Calculated properties

Ba2OSe in P4/nmm by r2SCAN+rVV10 => computed least direct gap 2.42 eV
W4Cr in I4/m by r2SCAN meta-GGA => mean interband ε2 from 800 to 2500 nm 26
Zr2S3 in P-31c by HSE06 hybrid DFT => computed band gap 0.00 eV
K3Mg2HgF9 in P-3m1 by r2SCAN meta-GGA => field gradient Vzz (Mg) 0.136 ×10²¹ V/m², field gradient's asymmetry (Mg) 0.00, quadrupole coupling size (Mg) 0.654 MHz, highest NQR line (Mg) 0.196 MHz
BS2 in P2_1/c by r2SCAN+rVV10 => mean Bader charge (B) 1.76 e, mean Bader charge (S) -0.88 e
Rb2LiLuF6 in Fm-3m by r2SCAN meta-GGA => electron density of states mass 0.50 m_e, effective density of conduction states at 300 K 9e+18 per cm³, distance to the next conduction band 1.39 eV, hole mass 20 m_e, hole density of states mass 46 m_e, effective density of valence states at 300 K 7.8e+21 per cm³
NiAuSb4 in P2_1/c by r2SCAN meta-GGA => nearest neighbours (Ni–Sb) 2.55 Å, nearest neighbours (Au–Sb) 2.76 Å
HfPd7Ga2 in I4/mmm by r2SCAN meta-GGA => interband ε2 (3 eV) 14, interband ε2 (5 eV) 7.5
La3Mg4Al2 in C2/m by r2SCAN meta-GGA => mean Bader charge (La) 0.92 e, mean Bader charge (Mg) 0.59 e, mean Bader charge (Al) -2.38 e
Ca4Sb2Te in I-42d by HSE06 hybrid DFT => computed least direct gap 2.08 eV, computed band gap with spin-orbit coupling 1.66 eV, computed least direct gap with spin-orbit coupling 1.87 eV
PdPtZn6 in Fmmm by r2SCAN meta-GGA => field gradient Vzz (Pd) -5.56 ×10²¹ V/m², field gradient's asymmetry (Pd) 0.24, quadrupole coupling size (Pd) 88.7 MHz, highest NQR line (Pd) 26.3 MHz
Fr2Cu2TiTe4 in C222 by HSE06 hybrid DFT => computed band gap 1.61 eV
C7H8CuN4S2 in P-1 by r2SCAN+rVV10 => volume 10.7 Å³ per atom; vs experiment: volume = 11.05 Å³/atom (100 K, diffraction)
Ba3Tm4O9 in R32 by HSE06 hybrid DFT (remark: 4f levels left out) => computed least direct gap 4.79 eV
Sc2Cu3Ga4 in Cmce by r2SCAN meta-GGA => states at the Fermi level 0.54 per eV per atom
β-CaB4O7 by r2SCAN meta-GGA => shear modulus 124 GPa, Young's modulus 288 GPa, Poisson ratio 0.17, density 3.35 g/cm³, hydrostatic bulk modulus 144 GPa, universal anisotropy index 0.13
Co2Pd2Pt5 in P-1 by r2SCAN meta-GGA => shear modulus 77.8 GPa, Young's modulus 208 GPa, Poisson ratio 0.34, density 16.6 g/cm³, hydrostatic bulk modulus 216 GPa, universal anisotropy index 0.63
Mg(AsF6)2 in P-1 by r2SCAN+rVV10 => elastic constant (C11) 51.5 GPa, elastic constant (C12) 15.9 GPa, elastic constant (C13) 9.1 GPa, elastic constant (C22) 83.8 GPa, elastic constant (C23) 17.1 GPa, elastic constant (C33) 39.3 GPa
Ba8IrAgAu2 in P2/m by r2SCAN meta-GGA => electrons per atom (filled shells, Ba 5p) 6.0, band centre from the Fermi level (filled shells, Ba 5p) -14.44 eV, electrons per atom (filled shells, Ir 5d) 8.9, band centre from the Fermi level (filled shells, Ir 5d) -1.98 eV, electrons per atom (filled shells, Ag 4d) 9.9, band centre from the Fermi level (filled shells, Ag 4d) -5.23 eV
YPdSb in P6_3mc by r2SCAN meta-GGA => permittivity at 633 nm (ε1) 18, permittivity at 633 nm (ε2) 14
BaFe2O(BO3)2 in R32 by r2SCAN+U => electron mass (in the ab plane) 20 m_e
Zr2Mn7 in Cm by r2SCAN meta-GGA => formation energy -0.04 eV per atom
Pt2AgIn2 in P4/mbm by r2SCAN meta-GGA => electrons per atom (filled shells, In 5p) 2.2, band centre from the Fermi level (filled shells, In 5p) -3.85 eV
TlAl(CO3)2 in R-3 by r2SCAN meta-GGA => electrons per atom (filled shells, Tl 6s) 1.9, band centre from the valence band top (filled shells, Tl 6s) -2.20 eV, electrons per atom (filled shells, Tl 6p) 0.4, band centre from the valence band top (filled shells, Tl 6p) -3.05 eV, electrons per atom (filled shells, Al 3p) 0.8, band centre from the valence band top (filled shells, Al 3p) -6.54 eV